With PET-MAD-S 1.6 (machine-learned potential), we obtain for Cd4Be2SeTe5 (space group Pmm2) an E_f of -0.54 eV per atom.
With HSE06, we obtain for CdCl2 (space group R-3m) (under biaxial strain of +0.75% in the (0001) plane) a computed bandgap energy of 4.51 eV. In experiments on unstrained CdCl2 (R-3m), the band gap is 6.4 eV (single crystal, near-normal-incidence reflectance).